DFT results

Compound; Symmetry; System; measured; Functional; Result
zinc beryllium oxide (ZnBe4O5); No. 36; -; -; HSE06; computed bandgap energy 6.63 eV
lithium silver selenide (LiAg3Se2); No. 4; -; -; r²SCAN+rVV10; net spin moment 0.00 μ_B/atom
lithium niobite; No. 187; -; LiNbO2 (P63/mmc): volume = 9.66 Å³/atom (diffraction); r²SCAN; V/N 9.6 A^3/atom
copper beryllium tin telluride (Cu2BeSnTe4); No. 82; (1 0 0) surface plane; -; r²SCAN+rVV10; E_surf 0.64 J/m2
Pa2GeSe; No. 141; -; -; r²SCAN+rVV10; "shear modulus μ 59 GPa; Young's modulus of elasticity 152 GPa"
AgTeO3; No. 11; -; -; r²SCAN; net spin moment 0.00 μ_B/atom
Y-Cu-Al compound Y6Cu16Al7; No. 225; -; -; r²SCAN; "shear modulus μ 61 GPa; Young's modulus of elasticity 153 GPa"
strontium protactinium oxide (Sr2Pa2O7); No. 227; -; -; SCAN; E_form -3.62 eV/atom